Computed values

[HSE06@PBE] alpha-SnSe [Pnma], sheet, 2 layers: E_vac − E_CBM = 3.4 eV; vs experiment: SnSe (orthorhombic (GeS-type, Pnma)): electron affinity = 4.03 eV ((100) face, photoemission plus optical absorption)
[RPBE] PbSbO2Br [I4mm], (100) surface, 5.9 Å film: E_vac − E_CBM = 4.1 eV
[DFT-LDA] beta-Sn₃N₄, (0001) surface, 6.9 Å thick: E_vac − E_CBM = 5.3 eV
[DFT-LDA] stibnite Sb₂S₃, atomically thin sheet, 3 layers thick: E_vac − E_CBM = 4.4 eV
[DFT-LDA] trigonal ordered AlAs₀.₅P₀.₅ [P3m1, #156], (11-20) surface, 9.9 Å thick: E_vac − E_CBM = 4.0 eV
[DFT (PBE)] In2GaP2As [Imm2], (010) surface, 6.2 Å film: E_vac − E_CBM = 4.6 eV
[r2SCAN meta-GGA] rock-salt RbF [Fm-3m, #225], (001) surface, 8.6 Å thick: E_vac − E_CBM = 0.4 eV
[DFT (PBE)] beta-Ga₂O₃, (100) surface, 17.9 Å thick: E_vac − E_CBM = 4.7 eV; vs experiment: electron affinity = 4 eV (single crystal, (100) face, photoemission spectroscopy)
[r2SCAN meta-GGA] BiSb₃Se₂S₂Te₂, atomically thin sheet: E_vac − E_CBM = 4.8 eV
[PBE+D3(BJ)] Janus SnSSe [P3m1], sheet, 4 layers (remark: doubtful): E_vac − E_CBM = 5.9 eV
[DFT (PBE)] rhombohedral ordered Cd₀.₅Zn₀.₅Se [R3m, #160], (11-20) surface, 4.2 Å thick: E_vac − E_CBM = 3.7 eV
[PBE+D3] monoclinic BiSbTe₃ [C2/m, #12], atomically thin sheet, layer count 1: E_vac − E_CBM = 4.4 eV
[r2SCAN meta-GGA] cubic K₂PtBr₆, (111) surface, 6.1 Å thick: E_vac − E_CBM = 4.7 eV
[DFT-LDA] PtTeSe, atomically thin sheet (remark: doubtful): E_vac − E_CBM = 4.1 eV
[DFT (PBE)] NiGa2S4, sheet: E_vac − E_CBM = 4.3 eV
[DFT (PBEsol)] marcasite-type FeSe₂, (010) surface, 11.6 Å thick (remark: doubtful): E_vac − E_CBM = 4.9 eV
[HSE06@PBE] trigonal ordered Cd₀.₅Mg₀.₅Te [P3m1, #156], (11-20) surface, 4.6 Å thick: E_vac − E_CBM = 3.0 eV
[HSE03] rhombohedral Sb₂STe₂ [R3m, #160], atomically thin sheet, layer count 1 (remark: doubtful): E_vac − E_CBM = 3.9 eV
[vdW-DF2] Ga2AsSb [P3m1], (11-20) surface, 4.2 Å film: E_vac − E_CBM = 3.8 eV
[rev-vdW-DF2] tetragonal SnF₄ [I4/mmm, #139], atomically thin sheet, 2 layers thick: E_vac − E_CBM = 7.4 eV
[DFT (PBEsol)] HAlO2 [Pa-3], (001) surface, 11.9 Å film: E_vac − E_CBM = 2.7 eV
[PBE+D3(BJ)] wurtzite AlP [P6₃mc, #186], (10-10) surface, 16.6 Å thick: E_vac − E_CBM = 3.7 eV
[rev-vdW-DF2] rhombohedral GeSe, atomically thin sheet, 2 layers thick (remark: doubtful): E_vac − E_CBM = 4.8 eV; vs experiment: GeSe (Pnma): electron affinity = 4.27 eV (ionisation energy less the band gap)
[DFT (PBEsol)] tetragonal Sc₃InAlN₅ [I4mm, #107], (110) surface, 6.7 Å thick: E_vac − E_CBM = 2.9 eV